- 4Hb-tantalum(IV) selenide (P6_3/mmc), Ga on the Ta site (site 2 of 2), substitution level 1/12: r2SCAN+rVV10 unit cell dimension a 3.487 Å, c-axis length 25.29 Å, average distance from the impurity site to the 6 nearest atoms 2.656 Å, relative variation of the volume per atom 1.069 %
- Au2 Pt7 Sr3 (C2/m), Cd on the Au site, substitution level 1/6: r2SCAN meta-GGA unit cell dimension a 9.572 Å, cell length b 5.526 Å, c-axis length 9.549 Å, average distance from the impurity site to the 6 nearest atoms 2.801 Å, relative variation of the volume per atom 0.417 %
- Ba2 Ge1 Pt4 Sb3 (P-4m2): r2SCAN meta-GGA unit cell dimension a 4.717 Å, c-axis length 10.55 Å, crystal density 10.56 g/cm^3, average nearest-neighbor distance ⟨dNN⟩ 2.847 Å, average distance from Ba to its 18 nearest neighbors 3.608 Å
- Ga4 In3 N8 Sc1 (Pm), Hg on the In site (site 2 of 3), substitution level 1/6: r2SCAN meta-GGA unit cell dimension a 5.868 Å, cell length b 3.343 Å, c-axis length 10.88 Å, average distance from the impurity site to the 4 nearest atoms 2.234 Å, relative variation of the volume per atom 0.554 %
- Cu2 O4 Sn1 Zn1 (C2/m), Al on the Zn site, substitution level 1/4: r2SCAN meta-GGA unit cell dimension a 11.71 Å, cell length b 3.161 Å, c-axis length 5.388 Å, average distance from the impurity site to the 6 nearest atoms 1.945 Å, relative variation of the volume per atom -0.872 %
- Ge1 Se3 Te3 Y8 (R-3m), S on the Te site, substitution level 1/6: r2SCAN meta-GGA unit cell dimension a 8.282 Å, c-axis length 20.63 Å, average distance from the impurity site to the 6 nearest atoms 2.834 Å, relative variation of the volume per atom -2.347 %
- Fe2Si (P-3m1), Mo substituting for Si, 1 in 12: DFT (PBEsol) unit cell dimension a 3.901 Å, c-axis length 4.805 Å, average distance from the impurity site to the 8 nearest atoms 2.439 Å, relative variation of the volume per atom 1.559 %
- Bi2 Ge2 O7 (C2/m), H on the O site (site 2 of 3), substitution level 1/21: r2SCAN meta-GGA unit cell dimension a 7.333 Å, cell length b 8.892 Å, c-axis length 5.055 Å, mean nearest-neighbor distance dNN of the dopant site 1.563 Å, relative variation of the volume per atom 0.439 %
- B2 Cu2 S3 Se1 (C2), As on the S site (site 2 of 2), substitution level 1/12: r2SCAN meta-GGA unit cell dimension a 10.48 Å, cell length b 5.035 Å, c-axis length 5.141 Å, average distance from the impurity site to the 2 nearest atoms 2.053 Å, relative variation of the volume per atom 1.224 %
- A15 Nb3Au, Pb on the Nb site, substitution level 1/24: r2SCAN meta-GGA unit cell dimension a 5.238 Å, average distance from the impurity site to the 14 nearest atoms 3.097 Å, relative variation of the volume per atom 1.200 %
- Ba2LaTaO6 (R-3), Hf substituting for Ba, 12.5% Hf: HSE06 hybrid DFT unit cell dimension a 6.127 Å, c-axis length 14.56 Å, average distance from the impurity site to the 3 nearest atoms 2.159 Å, relative variation of the volume per atom -2.024 %
- 1T-PtSe2 (P-3m1), Te substituting for Pt, 1 in 9: r2SCAN+D3(BJ) unit cell dimension a 3.738 Å, c-axis length 5.394 Å, average distance from the impurity site to the 6 nearest atoms 2.753 Å, relative variation of the volume per atom 3.563 %
- C5 Si1 Ta4 Zr2 (Pm), Mn on the Ta site (6-fold site), substitution level 1/8: r2SCAN meta-GGA unit cell dimension a 5.634 Å, cell length b 3.200 Å, c-axis length 8.656 Å, average distance from the impurity site to the 6 nearest atoms 2.356 Å, relative variation of the volume per atom 0.111 %
- Cs1 Se3 Y1 Zn1 (Cmcm), Bi on the Se site (4-fold site), substitution level 1/18: r2SCAN meta-GGA unit cell dimension a 4.178 Å, cell length b 16.36 Å, c-axis length 10.97 Å, average distance from the impurity site to the 4 nearest atoms 2.934 Å, relative variation of the volume per atom 2.190 %
- ditantalum pentoxide (Pmmn), Pt on the Ta site, 25% Pt doping: r2SCAN meta-GGA unit cell dimension a 3.877 Å, cell length b 12.86 Å, c-axis length 3.837 Å, average distance from the impurity site to the 6 nearest atoms 1.965 Å, relative variation of the volume per atom -1.084 %
- Al1 Cu1 Zr1 (P-6m2): r2SCAN meta-GGA unit cell dimension a 4.220 Å, c-axis length 6.557 Å, crystal density 5.971 g/cm^3, average nearest-neighbor distance ⟨dNN⟩ 2.588 Å, shortest interatomic distance 2.453 Å
- Ag3 Cu1 (P6_3/mmc): r2SCAN meta-GGA unit cell dimension a 5.658 Å, c-axis length 4.606 Å, crystal density 10.07 g/cm^3, average nearest-neighbor distance ⟨dNN⟩ 2.789 Å, shortest interatomic distance 2.782 Å
- Bi1 In1 S3 (Pnma), As on the Bi site, substitution level 1/8: r2SCAN meta-GGA unit cell dimension a 9.444 Å, cell length b 3.911 Å, c-axis length 13.30 Å, average distance from the impurity site to the 6 nearest atoms 2.803 Å, relative variation of the volume per atom 0.114 %
- HfTiS2Se2 (P2/m), Al substituting for Ti, 1 in 4: r2SCAN+D3(BJ) unit cell dimension a 5.919 Å, cell length b 3.579 Å, c-axis length 6.200 Å, average distance from the impurity site to the 6 nearest atoms 2.483 Å, relative variation of the volume per atom -0.838 %
- Cu2 Mg1 S3 Se1 Si1 (Cm): r2SCAN meta-GGA unit cell dimension a 7.730 Å, cell length b 7.720 Å, c-axis length 6.440 Å
- Al4 As3 P1 (Amm2), N on the P site, substitution level 1/4: r2SCAN meta-GGA unit cell dimension a 3.930 Å, cell length b 7.853 Å, c-axis length 11.08 Å, average distance from the impurity site to the 4 nearest atoms 2.020 Å, relative variation of the volume per atom -3.935 %
- K1 La1 O2 (P6_3/mmc), Au on the K site, substitution level 1/8: r2SCAN meta-GGA unit cell dimension a 3.720 Å, c-axis length 12.63 Å, average distance from the impurity site to the 6 nearest atoms 2.848 Å, relative variation of the volume per atom 0.915 %
- FePtPdNi5 (Amm2), Au substituting for Pt, 1 in 4: DFT (PBEsol) unit cell dimension a 3.588 Å, cell length b 7.193 Å, c-axis length 7.316 Å, average distance from the impurity site to the 12 nearest atoms 2.608 Å, relative variation of the volume per atom 0.412 %
- Ag1 Bi1 O1 S1 (P4/nmm): HSE06+D3 unit cell dimension a 3.920 Å, c-axis length 9.061 Å, crystal density 8.704 g/cm^3, average nearest-neighbor distance ⟨dNN⟩ 2.489 Å, average distance from Bi to its 4 nearest neighbors 2.317 Å [observed: a = 3.913, c = 9.228 Å (tetragonal ZrSiCuAs type, powder XRD)]